When half-Heusler LaPdBi is calculated with DFT (r2SCAN), the elastic constant C33 is 133 GPa, the elastic constant C44 is 29.7 GPa and the elastic constant C66 is 29.7 GPa.
In experiments on CuWO4 (P-1), the band gap is 2.3 eV (triclinic, wolframite-related, 300 K, optical absorption). We ran r²SCAN0 on triclinic copper tungstate in P-1 and found that its calculated band gap is 4.90 eV.
When MgFe2O4 (P4122) is measured, the volume is 9.98 Å³/atom (diffraction). When orthorhombic MgFe2O4 (magnesium ferrite) in Imma is calculated with DFT (r2SCAN), the volume is 10.4 Å³ per atom.
We ran G0W0 from HSE06 on monoclinic SrMgF4 (strontium magnesium fluoride) in P2_1 (geometry optimized with r2SCAN) and found that its calculated least direct gap is 12.12 eV.
When triclinic BaZnP2O7 (barium zinc pyrophosphate) in P-1 is calculated with revPBE, the static dielectric constant is 11.2.
Experiment gives TlGaTe2 (I4/mcm) a volume of 30.48 Å³/atom (diffraction). When tetragonal TlGaTe2 (thallium gallium telluride) in I4/mcm is calculated with vdW-DF2, the volume is 36.4 Å³ per atom.
We ran BEEF-vdW on orthorhombic YAu3 in Pmmn and found that its lattice constant a is 5.079 Å, its lattice constant b is 6.320 Å and its lattice constant c is 5.201 Å.
We ran CAM-B3LYP on Ba2V2Te2O11 in P21/m (on the r2SCAN structure) and found that its calculated band gap is 7.68 eV.
In experiments on LiOH (P4/nmm), a = 3.56 Å (PbO type). When tetragonal LiOH (lithium hydroxide) in P4/nmm is calculated with r²SCANh, the lattice constant a is 3.500 Å and the lattice constant c is 4.292 Å.
In experiments on TmNi2B2C (I4/mmm), a = 3.487, c = 10.586 Å (295 K, neutron diffraction). When tetragonal TmNi2B2C (thulium nickel borocarbide) in I4/mmm is calculated with rev-vdW-DF2, the lattice constant a is 3.479 Å and the lattice constant c is 10.467 Å.
As measured, Nb3Se5Cl7 (P21/m) has a band gap of 1.49 eV (monoclinic, 300 K). When Nb3Se5Cl7 in P21/m (on the r2SCAN+rVV10 structure) is calculated with HISS, the calculated band gap is 2.45 eV.
In the lab, GaV4S8 (F-43m) shows a = 9.665 Å (295 K, synchrotron powder X-ray diffraction). We ran vdW-DF3-opt2 on GaV4S8 in F-43m and found that its lattice constant a is 9.581 Å.
When dreyerite (bismuth vanadate) is calculated with r²SCAN+rVV10, the calculated band gap is 2.80 eV.
When chalcopyrite zinc germanium phosphide is calculated with RPBE (remark: the highest of several in any direction), the LO phonon at Γ is 372 cm⁻¹.
Experiment gives CsCl (Pm-3m) a longitudinal speed of sound of 2.809 km/s (CsCl type, 298 K, Hill average from single-crystal constants, ultrasonic pulse), a transverse speed of sound of 1.594 km/s (CsCl type, 286 K, Hill average from single-crystal constants, ultrasonic pulse) and a Debye temperature of 175 K (from measurements near half the Debye temperature). We ran LAK on alpha-cesium chloride in Pm-3m and found that its longitudinal speed of sound is 3.13 km/s, its transverse speed of sound is 1.74 km/s and its Debye temperature is 176 K.
In the lab, ZnGeN2 (Pna21) shows a volume of 11.40 Å³/atom (diffraction). When orthorhombic ZnGeN2 in Pna21 is calculated with r²SCAN0, the volume is 11.2 Å³ per atom.
When perovskite KMgF3 in Pm-3m is calculated with HSE06+D3 (remark: the highest of several), the LO phonon at Γ is 576 cm⁻¹.
In experiments on LiGaTe2 (I-42d), a = 6.338, c = 11.701 Å (chalcopyrite, 300 K, powder XRD). We ran DFT-PBE on chalcopyrite lithium gallium telluride and found that its lattice constant a is 6.405 Å and its lattice constant c is 11.990 Å.
Measurements on Ti3Ir (Pm-3n) find a = 5.009 Å (A15). We ran r²SCANh on A15 Ti3Ir in Pm-3n and found that its lattice constant a is 4.996 Å.
Measurements on GaTe (C2/m) find a band gap of 1.66 eV (298 K). When m-gallium telluride (cell and ions relaxed in r2SCAN+rVV10) is calculated with DD-RSH-CAM with spin-orbit coupling, the calculated least direct gap is 1.85 eV.
When C14 Laves phase TaFe2 is calculated with LAK, the spin moment of Ta is 0.35 μB and the spin moment of Fe is 2.85 μB.
When layered lithium cobalt oxide is calculated with BLYP (remark: the highest of several in any direction), the LO phonon at Γ is 601 cm⁻¹.
When YCu (Pm-3m) is measured, the formation enthalpy is -39 kJ/mol. We ran optB86b-vdW on YCu in Pm-3m and found that its formation energy is -0.28 eV per atom.
Experiment gives LaN (Fm-3m) a = 5.305 Å (powder). We ran DFT-PBEsol on rock-salt lanthanum nitride in Fm-3m and found that its lattice constant a is 5.251 Å.
We ran B3LYP on cubic MnIrSn in F-43m and found that its formation energy is -0.41 eV per atom.
Experimentally, CdIn2O4 (Fd-3m) has a volume of 13.75 Å³/atom (diffraction). When cubic spinel cadmium indate is calculated with revTPSS, the volume is 14.1 Å³ per atom.
Experiment gives ScCo2 (Fd-3m) a = 6.921 Å (C15 Cu2Mg type). When cubic ScCo2 in Fd-3m is calculated with optB88-vdW, the lattice constant a is 6.851 Å.
Experiment gives HfZn2 (Fd-3m) a Debye temperature of 289 K (calorimetric, low-temperature thermal measurement). When C15 HfZn2 is calculated with hybrid DFT (HSE06), the Debye temperature is 348 K.
In the lab, UB4 (P4/mbm) shows a formation enthalpy of -58.7 kcal/mol (298 K). We ran BEEF-vdW on tetragonal UB4 (uranium tetraboride) in P4/mbm and found that its formation energy is -0.55 eV per atom.
When NbF5 (C2/m) is measured, the formation enthalpy is -1813.8 kJ/mol (298 K). When monoclinic NbF5 (niobium pentafluoride) in C2/m is calculated with r²SCAN+rVV10, the formation energy is -3.36 eV per atom.
When MnAs (P63/mmc) is measured, the net moment is 1.7 μB/atom (extrapolated to 0 K, on a single crystal). We ran vdW-DF2 on α-MnAs in P63/mmc and found that its magnetic moment is 1.64 μB per atom.
When Ca (Fm-3m) is measured, the shear modulus is 7.4 GPa (fcc), the Young's modulus is 19.6 GPa (fcc, 300 K, annealed), the Poisson's ratio is 0.31 (348 K), the C11 is 22.8 GPa (single crystal) and the C12 is 18.22 GPa (inelastic neutron scattering). We ran RPBE on fcc calcium in Fm-3m and found that its isotropic shear modulus is 8.29 GPa, its isotropic Young's modulus is 21.2 GPa, its isotropic Poisson's ratio is 0.279, its elastic constant C11 is 21.0 GPa, its elastic constant C12 is 13.5 GPa and its elastic constant C13 is 13.5 GPa.